Simulation summary

- antimony sulfide bromide (Pnma, No. 62): PBE+D3 lattice constant a 8.203 Å, lattice constant b 3.934 Å, lattice constant c 9.711 Å; vs lab value: a = 8.26, b = 3.97, c = 9.79 Å (diffraction, on the paper's own axes)
- rutile titanium(IV) oxide: revPBE energy of formation -2.85 eV/atom; vs lab value: formation enthalpy = -944 kJ/mol (rutile, 298 K)
- B27 titanium monosilicide: DFT-PBEsol lattice constant a 6.457 Å, lattice constant b 3.620 Å, lattice constant c 4.964 Å; vs lab value: a = 6.55, b = 3.64, c = 4.99 Å (published cell of synthetic TiSi, on the paper's own axes)
- chalcopyrite zinc germanium diphosphide: DFT-HSE06 bulk modulus 83 GPa; vs lab value: bulk modulus = 79 GPa (energy-dispersive x-ray diffraction in a diamond anvil cell)
- CsCl-type CsBr (Pm-3m): revPBE energy of formation -1.73 eV/atom; vs lab value: formation enthalpy = -405.8 kJ/mol (298.15 K, evaluated thermochemical data)
- Ca2H2Mg5O24Si8 (C2/m, No. 12): DFT-PBEsol lattice constant a 9.875 Å, lattice constant b 18.044 Å, lattice constant c 5.288 Å, cell angle β 104.62 degrees
- L12 ScPt3 (Pm-3m): DFT-r2SCAN energy of formation -1.12 eV/atom; vs lab value: formation enthalpy = -380 kJ/mol
- cerous phosphate (P21/c, No. 14): r2SCAN+rVV10 volume 12.4 Å³/atom; vs lab value: volume = 12.45 Å³/atom (diffraction)
- Bi3CsSe5 (Pnma, No. 62): HSE06+D3 theoretical band gap 1.49 eV
- bixbyite scandium sesquioxide: optB88-vdW energy of formation -3.87 eV/atom; vs lab value: formation enthalpy = -1908 kJ/mol (cubic, 298 K)
- Co3Lu (R-3m, No. 166): MS2 (remark: in its own antiferromagnetic order) net moment 0.00 μB/atom
- cubic GaS8V4: DFT-r2SCAN isotropic shear modulus 50.6 GPa, isotropic Young's modulus 126 GPa, isotropic Poisson's ratio 0.242, elastic constant C11 137 GPa, elastic constant C12 53.2 GPa, elastic constant C13 53.2 GPa
- praseodymium scandium oxide (Pnma, No. 62): DFT-PBEsol (remark: 4f levels left out) theoretical band gap 4.33 eV; vs lab value: band gap = 4.74 eV
- Ba3Gd2P4S16 (Pbcn, No. 60): RPBE (remark: in its own antiferromagnetic order) net moment 0.00 μB/atom
- calcium metagermanate perovskite (Pnma, No. 62): r2SCAN0 theoretical band gap 5.33 eV
- RbPb2Cl5 (P21/c), on the r2SCAN+rVV10 structure: LAK theoretical band gap 4.30 eV; vs lab value: band gap = 4.83 eV (monoclinic)